DFT results

Calculations on Ti2CoZn (P4/mmm) with vdW-DF (remark: doubtful: it includes the strain energy of another functional's geometry) yield a formation energy of -0.26 eV/atom.

With OFR2, we obtain for Co3Ga (Fm-3m) a density of states within about 0.2 eV of the Fermi level of 0.974 states/eV per atom, a mean Fermi velocity of 2.686 10⁵ m/s, a spin polarisation near the Fermi level of -60.87 % and a largest spin moment on one atom of 1.758 μB.

Calculations on TiNbMoCu (Pmmm) (biaxially strained by +0.5% in the (001) plane) with DFT-r2SCAN yield a lattice constant a of 3.250 Å, a lattice constant b of 5.996 Å, a lattice constant c of 12.80 Å, a density of 7.997 g/cm³, a mean distance to the nearest neighbour of 2.714 Å and a shortest distance from Ti to its first shell of neighbours of 2.686 Å.

Calculations on PuTl3 (Pm-3m) (+1.5% biaxial strain in the (111) plane) with DFT-r2SCAN yield a volume of 27.6 Å³/atom.

With rev-vdW-DF2, we obtain for W2Mo2S2Te5Se (Cm) (biaxially strained by -1.5% in the (001) plane) a hole mass (harmonic mean over directions) of 1.236 m_e, an energy relative to the unstrained cell of 6.006 meV/atom and a mean in-plane stress, positive in tension of -2.716 GPa.

Calculations on Ca3Bi3As2PS3 (Cm) with ωB97X yield a theoretical smallest direct gap of 5.351 eV.

Calculations on InGa2Se4 (P-42m) (+2.4% biaxial strain in the (100) plane, other dimensions held) with DFT-HSE06 yield a theoretical band gap of 0.00 eV.

Calculations on V2Ir5Mn (Amm2) with PET-OMat-S (machine-learned potential) yield a lowest optical phonon at the zone centre (negative if imaginary) of 87.28 cm⁻¹.

Calculations on CaC2 (I4/mmm) (at a pressure of 6 GPa) with DFT-PBEsol (remark: without LO-TO splitting) yield a highest zone-center phonon frequency of 1877 cm-1. When CaC2 (I4/mmm) at ambient pressure is measured, the highest zone-centre phonon is 1860 cm⁻¹ (powder).

Calculations on LaAu2 (Cmmm) with DFT-r2SCAN yield a density of states within about 0.4 eV of the Fermi level of 0.693 states/eV per atom.

With DFT-HSE06, we obtain for TaAg3Al2 (P63/mmc) (on the lattice of TaCu3Al2) a theoretical band gap of 0.00 eV.

Calculations on Hf3S3Se2Te (Cm) with HSE06+D3(BJ) yield a theoretical band gap of 0.56 eV.

With WC, we obtain for CsRbMgI4 (Cmmm) a theoretical band gap of 2.63 eV.

With TASK, we obtain for tetragonal BiOBr a mean electron effective mass of 0.38 m_e.

With SOGGA, we obtain for Lu2ScO2 (I4/mmm) a formation energy of -2.09 eV/atom.

With G0W0+BSE, we obtain for BaAl2Zr2O8 (P-3) a binding energy of the lowest direct exciton of 0.971 eV and a refractive index at 589 nm with excitons of 1.789.